Relaxed structures from a DFT study of interstitial C in InP (F-43m); neutral

They can include metastable forms, forms that only their symmetry keeps from distorting, and reference structures, such as a clean host or a free molecule. Many lattices were held, and may come from another functional.

A supercell with the defect (1 C, 32 In and 32 P atoms, net moment 2 μB), relaxed in r2SCAN:
65
Lattice="0 11.8937 0 -11.8937 0 0 0 0 11.8937" pbc="T T T"
In -5.907 0.03 0.032
In -2.988 3.026 0.026
In -5.932 5.904 0.024
In -3.009 8.91 0.008
In -0.254 0.151 0.167
P -10.344 7.515 1.402
P -10.409 1.481 1.489
P -4.438 1.519 1.525
P -7.457 4.455 1.501
P -1.451 4.48 1.49
P -4.466 7.409 1.508
P -7.344 10.439 1.559
P -1.597 10.395 1.575
In -8.954 5.973 2.946
In -11.871 8.925 2.933
In -11.882 2.98 2.987
In -5.965 2.983 2.989
In -2.956 5.936 2.982
In -5.932 8.892 3.013
In -8.923 11.88 2.981
In -3.014 0.016 3.051
P -1.451 7.427 4.437
P -7.451 1.489 4.464
P -1.46 1.485 4.482
P -10.389 4.451 4.468
P -4.454 4.454 4.463
P -7.457 7.417 4.463
P -10.413 10.4 4.459
P -4.482 10.397 4.479
In -5.943 0.011 5.93
In -2.96 2.97 5.947
In -11.882 5.931 5.939
In -5.965 5.928 5.935
In -8.923 8.924 5.946
In -2.988 8.891 5.891
In -8.943 2.933 5.983
In -11.869 11.886 5.972
P -4.466 1.495 7.422
P -1.461 4.436 7.433
P -7.452 4.453 7.428
P -10.409 7.429 7.437
P -4.438 7.393 7.398
P -7.366 10.372 7.383
P -1.567 10.421 7.367
P -10.36 1.399 7.519
In -0.254 8.752 8.768
In -11.869 2.946 8.925
In -5.942 2.988 8.907
In -8.924 5.936 8.931
In -3.014 5.868 8.902
In -5.907 8.886 8.887
In -3.008 11.89 8.922
In -8.723 11.849 8.963
P -7.365 1.535 10.44
P -1.567 1.55 10.39
P -4.482 4.439 10.414
P -10.412 4.458 10.411
P -1.597 7.343 10.417
P -7.345 7.358 10.371
C -9.487 10.399 10.413
P -4.478 10.401 10.41
P -11.157 10.206 10.606
In -8.922 2.972 11.887
In -11.87 5.984 11.886
In -8.662 8.945 11.866

A supercell with the defect (1 C, 108 In and 108 P atoms, net moment 2 μB), relaxed in r2SCAN:
217
Lattice="0 17.8406 0 -17.8406 0 0 0 0 17.8406" pbc="T T T"
In -11.847 0.027 0.02
In -5.959 0.01 0.01
In -8.902 2.994 0.006
In -3.041 3.035 0.016
In -11.897 5.95 0.004
In -0.002 5.949 0.004
In -5.952 5.975 0.011
In -14.865 8.925 -0.001
In -8.914 8.905 0.008
In -2.959 8.93 0.004
In -11.841 11.846 0.008
In -5.96 11.884 0.007
In -8.919 14.865 0.002
In -3.011 14.865 0.002
In -0.267 0.165 0.165
P -16.296 13.48 1.387
P -16.354 1.487 1.484
P -10.368 1.51 1.508
P -4.485 1.504 1.503
P -13.383 4.458 1.49
P -7.43 4.484 1.499
P -1.49 4.465 1.492
P -16.353 7.438 1.485
P -10.417 7.438 1.495
P -4.445 7.443 1.494
P -13.383 10.413 1.487
P -7.436 10.395 1.497
P -1.464 10.432 1.474
P -10.392 13.371 1.496
P -4.478 13.371 1.497
P -7.436 16.354 1.493
P -13.277 16.389 1.561
P -1.607 16.352 1.575
In -14.885 11.946 2.922
In -17.819 14.884 2.932
In -8.902 0.007 2.992
In -3.054 0.017 3.046
In -17.838 2.98 2.981
In -11.889 2.978 2.977
In -5.959 2.993 2.992
In -14.869 5.949 2.972
In -8.929 5.958 2.983
In -2.965 5.956 2.985
In -17.835 8.936 2.967
In -11.906 8.925 2.979
In -5.938 8.921 2.98
In -8.915 11.883 2.985
In -2.963 11.898 2.97
In -11.841 14.859 3.021
In -5.961 14.86 2.983
In -14.865 17.832 2.977
P -16.34 10.434 4.434
P -1.464 13.393 4.435
P -13.383 1.491 4.457
P -7.43 1.5 4.482
P -1.492 1.493 4.465
P -16.353 4.464 4.464
P -10.412 4.468 4.468
P -4.453 4.469 4.469
P -13.387 7.434 4.463
P -7.431 7.437 4.464
P -1.473 7.444 4.46
P -10.413 10.403 4.464
P -4.447 10.409 4.459
P -13.383 13.38 4.454
P -7.436 13.371 4.472
P -4.504 16.341 4.505
P -16.357 16.355 4.458
P -10.378 16.364 4.491
In -11.897 0.005 5.948
In -0.002 0.004 5.946
In -14.868 2.973 5.949
In -14.874 8.932 5.935
In -8.922 8.919 5.948
In -2.966 8.921 5.946
In -17.835 11.9 5.931
In -11.906 11.888 5.943
In -5.938 11.887 5.946
In -14.865 14.868 5.942
In -2.959 14.863 5.938
In -5.958 0.012 5.979
In -8.929 2.983 5.957
In -2.966 2.985 5.957
In -17.836 5.952 5.95
In -11.902 5.951 5.952
In -5.946 5.951 5.951
In -8.914 14.859 5.963
P -16.353 1.485 7.435
P -10.418 1.495 7.437
P -4.447 1.494 7.443
P -13.387 4.463 7.435
P -7.431 4.464 7.437
P -1.474 4.463 7.442
P -16.346 7.433 7.434
P -10.409 7.433 7.434
P -4.453 7.434 7.433
P -13.387 10.405 7.433
P -7.431 10.403 7.43
P -1.473 10.407 7.424
P -16.353 13.382 7.43
P -10.417 13.372 7.43
P -4.445 13.373 7.424
P -13.381 16.354 7.432
P -7.44 16.354 7.437
P -1.484 16.354 7.433
In -14.864 -0.001 8.922
In -8.918 0.009 8.908
In -2.96 0.003 8.928
In -17.834 2.97 8.932
In -11.906 2.979 8.925
In -5.939 2.98 8.921
In -14.874 5.935 8.932
In -8.922 5.947 8.92
In -2.967 5.947 8.92
In -17.836 8.917 8.915
In -11.901 8.916 8.916
In -5.946 8.916 8.916
In -14.869 11.895 8.918
In -8.928 11.884 8.909
In -2.965 11.882 8.912
In -11.897 14.863 8.918
In -5.952 14.856 8.892
In -0.002 14.864 8.918
P -13.384 1.486 10.413
P -7.436 1.495 10.396
P -1.468 1.479 10.425
P -16.341 4.433 10.434
P -10.412 4.463 10.404
P -4.449 4.459 10.408
P -13.387 7.432 10.405
P -7.431 7.43 10.403
P -1.474 7.426 10.405
P -16.353 10.403 10.403
P -10.412 10.399 10.399
P -4.453 10.398 10.398
P -13.383 13.377 10.409
P -7.43 13.368 10.383
P -1.49 13.375 10.402
P -10.382 16.344 10.379
P -16.355 16.351 10.406
P -4.496 16.364 10.37
In -3.041 14.852 11.832
In -11.845 0.008 11.851
In -5.959 0.006 11.884
In -14.882 2.921 11.946
In -8.915 2.983 11.885
In -2.965 2.971 11.897
In -17.834 5.936 11.897
In -11.906 5.942 11.888
In -5.939 5.946 11.887
In -14.868 8.918 11.894
In -8.929 8.91 11.884
In -2.966 8.911 11.883
In -17.838 11.887 11.887
In -11.889 11.89 11.889
In -5.959 11.875 11.874
In -14.861 14.879 11.892
In -8.902 14.861 11.873
In -17.819 17.829 11.918
P -13.288 16.329 13.314
P -1.59 16.366 13.301
P -10.393 1.495 13.372
P -4.478 1.497 13.37
P -1.468 4.442 13.389
P -13.384 4.454 13.381
P -7.436 4.471 13.372
P -16.353 7.432 13.382
P -10.417 7.43 13.372
P -4.447 7.424 13.373
P -13.383 10.41 13.376
P -7.43 10.385 13.367
P -1.492 10.402 13.374
P -16.354 13.383 13.38
P -10.368 13.359 13.357
P -4.485 13.364 13.363
P -7.436 16.354 13.373
P -16.311 1.393 13.474
In -0.267 14.702 14.703
In -11.847 14.847 14.84
In -8.919 0.002 14.865
In -3.014 0.001 14.866
In -17.819 2.949 14.878
In -11.846 3.016 14.859
In -5.959 2.983 14.862
In -14.864 5.945 14.868
In -2.96 5.94 14.865
In -8.918 5.96 14.859
In -11.897 8.919 14.862
In -5.958 8.888 14.855
In -0.002 8.921 14.864
In -3.054 11.822 14.851
In -14.865 11.891 14.876
In -8.902 11.875 14.86
In -5.959 14.858 14.857
In -14.645 17.804 14.904
P -1.59 1.566 16.341
P -4.496 4.497 16.344
P -10.378 10.377 16.343
P -13.277 13.306 16.319
P -7.436 1.494 16.353
P -13.288 1.553 16.378
P -16.355 4.461 16.357
P -10.382 4.488 16.364
P -13.382 7.435 16.354
P -7.44 7.43 16.354
P -1.484 7.435 16.354
P -16.357 10.41 16.352
P -4.504 10.362 16.367
P -1.607 13.292 16.355
P -7.436 13.374 16.354
C -15.424 16.352 16.355
P -10.401 16.354 16.354
P -4.487 16.354 16.354
P -17.106 16.213 16.495
In -14.861 2.976 17.829
In -17.819 11.936 17.824
In -14.601 14.9 17.808

A supercell with the defect (1 C, 32 In and 32 P atoms, net moment 2 μB), relaxed in HSE06 with r2SCAN's correction to the forces for the k-mesh:
65
Lattice="0 11.8446 0 -11.8446 0 0 0 0 11.8446" pbc="T T T"
In -5.881 0.034 0.026
In -2.976 3.019 0.021
In -5.906 5.889 0.018
In -2.991 8.881 0.004
In -0.251 0.161 0.164
P -10.299 7.49 1.392
P -10.364 1.487 1.479
P -4.417 1.518 1.511
P -7.42 4.445 1.488
P -1.444 4.47 1.477
P -4.444 7.389 1.494
P -7.313 10.404 1.544
P -1.584 10.362 1.562
In -8.912 5.955 2.929
In -11.819 8.894 2.917
In -3 0.021 3.033
In -11.834 2.976 2.971
In -5.936 2.976 2.97
In -2.946 5.919 2.964
In -5.906 8.864 2.994
In -8.884 11.839 2.964
P -7.414 1.491 4.44
P -10.343 4.442 4.442
P -4.433 4.444 4.438
P -7.42 7.395 4.438
P -1.444 7.405 4.412
P -10.365 10.366 4.434
P -1.454 1.489 4.457
P -4.461 10.364 4.455
In -11.818 0.001 5.94
In -5.917 0.015 5.905
In -2.95 2.964 5.919
In -11.835 5.912 5.908
In -5.936 5.912 5.907
In -8.883 8.894 5.916
In -2.975 8.862 5.864
In -8.901 2.931 5.951
P -7.335 10.338 7.35
P -1.555 10.386 7.33
P -4.444 1.495 7.388
P -7.415 4.443 7.392
P -1.455 4.427 7.395
P -10.364 7.404 7.397
P -4.417 7.373 7.364
P -10.314 1.407 7.477
In -0.25 8.721 8.723
In -5.882 8.858 8.849
In -2.99 0.002 8.881
In -11.819 2.944 8.881
In -5.917 2.98 8.868
In -8.884 5.919 8.889
In -3 5.853 8.863
In -8.691 11.808 8.922
P -1.555 1.553 10.342
P -7.313 7.339 10.324
P -7.333 1.534 10.39
P -10.365 4.448 10.361
P -4.46 4.429 10.364
P -1.583 7.323 10.367
C -9.457 10.37 10.365
P -4.452 10.366 10.361
P -11.12 10.161 10.569
In -8.883 2.967 11.834
In -11.819 5.965 11.833
In -8.632 8.919 11.81

A supercell with the defect (1 C, 32 In and 32 P atoms, net moment 2 μB), relaxed in PBEsol with r2SCAN's correction to the forces for the k-mesh:
65
Lattice="0 11.8636 0 -11.8636 0 0 0 0 11.8636" pbc="T T T"
In -5.886 0.04 0.027
In -2.97 3.026 0.019
In -5.916 5.895 0.021
In -2.997 8.896 0.004
In -0.26 0.165 0.165
P -10.305 7.513 1.384
P -10.379 1.49 1.476
P -4.417 1.526 1.512
P -7.436 4.452 1.492
P -1.439 4.484 1.477
P -4.452 7.401 1.497
P -7.319 10.427 1.549
P -1.593 10.377 1.57
In -8.933 5.967 2.931
In -11.833 8.91 2.914
In -3.01 0.024 3.045
In -11.85 2.983 2.972
In -5.945 2.982 2.974
In -2.947 5.93 2.968
In -5.916 8.875 3.002
In -8.9 11.861 2.966
P -7.427 1.495 4.443
P -4.438 4.453 4.444
P -7.436 7.405 4.446
P -1.439 7.42 4.414
P -10.381 10.384 4.439
P -1.453 1.494 4.462
P -10.358 4.449 4.451
P -4.472 10.378 4.468
In -11.832 0.008 5.946
In -5.932 0.019 5.915
In -2.952 2.97 5.927
In -11.851 5.927 5.917
In -5.945 5.923 5.915
In -8.897 8.91 5.925
In -2.97 8.878 5.871
In -8.915 2.934 5.962
P -1.555 10.415 7.341
P -4.452 1.501 7.397
P -1.454 4.436 7.405
P -7.428 4.453 7.402
P -10.38 7.423 7.409
P -4.417 7.385 7.371
P -7.349 10.355 7.365
P -10.325 1.405 7.492
In -0.261 8.735 8.734
In -3.001 0.003 8.895
In -11.832 2.952 8.889
In -5.932 2.983 8.878
In -8.9 5.931 8.9
In -3.01 5.855 8.875
In -5.886 8.871 8.857
In -8.72 11.814 8.948
P -1.554 1.556 10.346
P -7.318 7.348 10.333
P -7.349 1.532 10.406
P -4.471 4.43 10.383
P -10.381 4.458 10.377
P -1.593 7.329 10.386
C -9.503 10.375 10.386
P -4.463 10.383 10.378
P -11.147 10.107 10.656
In -8.628 8.936 11.824
In -8.897 2.973 11.85
In -11.833 5.983 11.85
